Calculated properties

PBEsol predicts that CaSc2O4 (space group Cmcm) has a lowest zone-centre optic mode frequency (negative when imaginary) of 85.76 cm⁻¹, an ε_∞ (isotropic average) of 4.620, an average lattice thermal conductivity at 300 K of 10.07 W m⁻¹ K⁻¹, a directionally averaged lattice thermal conductivity at 300 K without isotope scattering of 10.12 W m⁻¹ K⁻¹ and a mean long-wavelength refractive index of 2.149.
r2SCAN predicts that Al1 Ga1 P2 (space group #31) has an atomic volume of 20.4 Å³ per atom.
HSE06 gives Hf1 Ir1 Mg1 Rh1 (space group #216) an isotropic Poisson ratio (VRH) of 0.289, a polycrystalline longitudinal elastic wave velocity v_l of 4.886 km/s, a S-wave velocity of the polycrystalline material of 2.663 km/s and a Debye characteristic temperature from elastic data of 352.0 K.
r2SCAN predicts that Cs1 Ir3 Rb2 S6 (space group #8) (+2% equibiaxial strain in (001), other strain components zero) (remark: without LO-TO splitting) has an ω_max(Γ) of 348 cm⁻¹.
r2SCAN predicts that Al2 Ga1 N3 (space group #186) (pressure: 16 GPa) has a cell parameter a of 3.064 angstrom, a cell length c of 14.81 angstrom, a theoretical density of 4.569 g cm⁻³, a mean distance to the closest neighbouring atom of 1.859 angstrom, a shortest Al–neighbor distance in the first coordination shell of 1.852 angstrom and a longest Al–X distance (X = first-shell neighbor) of 1.857 angstrom.
vdW-DF2 gives Ge1 I6 Sb1 Tl1 (space group #149) an atomic volume of 45.7 Å³ per atom.
LDA gives Ga4 Hf1 Sc3 Ta4 (space group #107) (uniaxial strain ε = -1.5% along [100]) an electronic DOS in a window of about ±0.4 eV centered on the Fermi energy of 0.779 states/eV per atom.
r2SCAN gives MgPt2In (space group P4/mmm) an atomic volume of 16.5 Å³ per atom.
TASK gives Al2 S4 Zn1 (space group #111) a calculated band-gap energy of 4.38 eV. Experimentally, Al2 S4 Zn1 (Fd-3m) has a band gap of 3.5 eV (single crystal, 300 K, optical absorption edge).
PBEsol gives CaRu2GeAs (space group I4mm) (+1% biaxial strain in the (100) plane) (remark: without LO-TO splitting) an ω_max(Γ) of 285 cm⁻¹.
r²SCAN-L gives Au3 Ir1 (space group #221) (lattice parameters set to IrPd3 values) an average Fermi velocity of 4.493 10⁵ m/s.
PBEsol predicts that Cs3TaO2S2 (space group Imm2) (at 0.5 GPa) (remark: without LO-TO splitting) has an ω_max(Γ) of 833 cm⁻¹.
PET-OMAD-S+D3(BJ) (machine-learned potential) gives In3Ga3P5Bi (space group Cm) a modulus of rigidity (Hill average) of 27.69 GPa, a polycrystalline Young's modulus (Hill) of 73.06 GPa, an ω_max(Γ) of the simulation cell of 363.8 cm⁻¹, an isotropic Poisson ratio (VRH) of 0.319, a polycrystalline longitudinal elastic wave velocity v_l of 4.403 km/s and a S-wave velocity of the polycrystalline material of 2.270 km/s.
HSE12 predicts that Ca1 Cs2 Te2 (space group #72) has an atomic volume of 50.8 Å³ per atom.
r2SCAN gives BaPbW2O8 (space group I-4m2) an atomic volume of 18.3 Å³ per atom.
N12 predicts that In1 Ir1 Mg1 Ti1 (space group #216) (remark: doubtful) has a static dielectric constant ε_0 of 41.2.
PBEsol+DMFT predicts that Al4 Co1 Pt3 (space group #146) has a largest persistent d-electron local moment in the paramagnet of 0.517 Bohr magnetons, a largest instantaneous d-electron local moment of 1.412 Bohr magnetons and a quasi-particle mass in units of the bare band mass of 1.467.
PBEsol gives Al1 Ga1 In1 Sb3 (space group #20) a polycrystalline longitudinal elastic wave velocity v_l of 4.027 km/s, a S-wave velocity of the polycrystalline material of 2.259 km/s and a Debye characteristic temperature from elastic data of 239.3 K.
HSE06 predicts that Ge2 La2 Nb1 Ti1 (space group #115) has an elastic stiffness constant C33 of 53.80 GPa, an elastic stiffness constant C44 of 27.95 GPa, an isotropic Poisson ratio (VRH) of 0.250, a polycrystalline longitudinal elastic wave velocity v_l of 3.825 km/s, a S-wave velocity of the polycrystalline material of 2.210 km/s and a Debye characteristic temperature from elastic data of 253.8 K.
HISS+SOC predicts that cubic Laves phase NbCr2 (uniaxial strain ε = +0.8% along [001]) has a calculated band-gap energy of 0.00 eV.
PBEsol+U gives KCuTe (space group P63/mmc) a calculated smallest valence-to-conduction band gap at the same k-point of 0.886 eV.
MS-PBEl predicts that CaNi2Si2N (space group I4/mmm) has a heat of formation of -0.69 eV atom⁻¹.
HSEsol predicts that Al1 C1 Ti3 (space group #221) (uniaxial strain ε = +0.75% along [110]) has a calculated band-gap energy of 0.00 eV.
PBEsol gives In2 O3 (space group #12) (remark: without LO-TO splitting) an ω_max(Γ) of 627 cm⁻¹. Measurements on In2 O3 (Ia-3) find a highest zone-centre phonon of 636 cm⁻¹ (at 10 K, by Raman spectroscopy, on a single crystal).
PBEsol gives As2 Ru3 (space group #164) an electronic DOS in a window of about ±0.2 eV centered on the Fermi energy of 0.672 states/eV per atom.
PBEsol predicts that C1 Ge1 Si8 (space group #160) (under biaxial strain of +1% in the (10-10) plane) has an electronic DOS in a window of about ±0.2 eV centered on the Fermi energy of 0.090 states/eV per atom, a strain energy E_s of 2.312 meV atom⁻¹ and an average in-plane stress (σ_xx + σ_yy)/2 (tensile > 0) of 2.009 GPa.
PET-MAD-S 1.6 (machine-learned potential) predicts that Cd4 Mg2 S3 Se3 (space group #156) (remark: without LO-TO splitting) has an ω_max(Γ) of 371 cm⁻¹.
PBEsol predicts that Al2 N7 Sc2 Y3 (space group #166) has a heat of formation of -1.61 eV atom⁻¹.
LDA predicts that Cd1 Hg1 S6 Zn4 (space group #156) has a calculated smallest valence-to-conduction band gap at the same k-point of 0.614 eV.
r²SCAN+SOC gives B3 C1 V6 (space group #38) an electronic DOS in a window of about ±0.2 eV centered on the Fermi energy of 0.295 states/eV per atom.
PBEsol predicts that Ba1 Cd4 Ga2 In2 Sr1 (space group #38) has a heat of formation of -0.35 eV atom⁻¹.
PBEsol gives Ag8 B1 C3 (space group #221) an atomic volume of 14.1 Å³ per atom.